Calculated properties

At the SCAN+rVV10 level, Cu2VTe3S (Cm) shows a theoretical band gap of 0.00 eV.
At the B1WC level, HgSn4S5 (R-3m) shows a theoretical band gap of 0.26 eV.
According to HISS, Al₇P₃As₄ (R3m, no. 160) has a theoretical band gap of 2.24 eV.
According to B1WC, AgAlSiSe₄ (I4̄, no. 82) has a theoretical band gap of 3.01 eV.
At the HSE level, chalcopyrite AgGaS₂ (+1.5% (110) biaxial strain) shows a theoretical band gap of 2.17 eV. Experiment gives unstrained AgGaS2 (chalcopyrite, I-42d) a band gap of 2.6 eV (direct, approximate).
At the AM05 level, zinc-blende CdS (F-43m) (+1% uniaxial strain along [001]) shows a theoretical band gap of 1.06 eV. Experiment gives unstrained CdS (zincblende, F-43m) a band gap of 2.4 eV (300 K, direct).
According to LC-ωPBE, BeZnSe₂ (R3m, no. 160) (ε_[0001] = +2%, uniaxial) has a theoretical band gap of 7.95 eV.
According to B3PW91, Li2BaO2 (P-3m1) has a theoretical band gap of 4.97 eV.
According to HSE, InGa4PAs4 (R3m) has a theoretical band gap of 0.91 eV.
According to TPSS, ordered Mg₀.₅Zn₀.₅O (P6̄m2, no. 187) (+1% (101̄0) biaxial strain) has a theoretical band gap of 1.33 eV. When Mg0.5Zn0.5O (alloy, P63mc) is measured, the band gap is 4.5 eV (film).
At the HSE level, Fr2AgAsCl6 (Fm-3m) shows a theoretical band gap of 2.19 eV.
At the HSE06+D3(BJ) level, TiTeSe (Cm) shows a theoretical band gap of 0.00 eV.
At the optB88-vdW level, Rb₂CaPbO₄ (P2/m, no. 10) shows a theoretical band gap of 0.73 eV.
According to HSE, Th₂NAsO (P3m1, no. 156) has a theoretical band gap of 1.52 eV.
According to GW (G0W0 from r2SCAN), InAlN2 (P3m1) (+0.5% biaxial strain in the (11-20) plane) has a theoretical band gap of 2.08 eV. Measurements on Al0.5In0.5N (alloy, wurtzite, P63mc) find an optical gap of 2.56 eV (film, sputtered on sapphire, degenerate n-type 10^20-10^21 cm-3, Burstein-Moss shifted).
According to HSE, Na₂SrGeCl₆ (R3, no. 146) (with the lattice vectors of Ag₂SrGeCl₆) has a theoretical band gap of 5.11 eV.
At the GW (G0W0 from r2SCAN) level, AlB₂N₃ (P3m1, no. 156) (+1% (112̄0) biaxial strain) shows a theoretical band gap of 4.69 eV.
At the HSE level, irarsite (IrAsS) (P2₁3, no. 198) shows a theoretical band gap of 2.61 eV.
At the HSE06+D3(BJ) level, W₃MoS₄O₄ (Pm, no. 6) (ε_[100] = -3%, uniaxial) shows a theoretical band gap of 1.49 eV.
At the r²SCAN level, ordered InP₀.₅Sb₀.₅ (R3m, no. 160) (with the lattice vectors of In₂AsSb) shows a theoretical band gap of 0.00 eV.
According to r²SCAN, NaO (P63/mmc) has a theoretical band gap of 2.45 eV.
According to GGA-PBEsol, MgGeS2 (R-3m) has a theoretical band gap of 0.96 eV.
According to HISS, SrCaPt2Ga (C2) has a theoretical band gap of 0.00 eV.
At the HSE level, ordered Cd₀.₇₅Zn₀.₂₅Te (Amm2, no. 38) (ε_[100] = +3%, uniaxial) shows a theoretical band gap of 1.48 eV.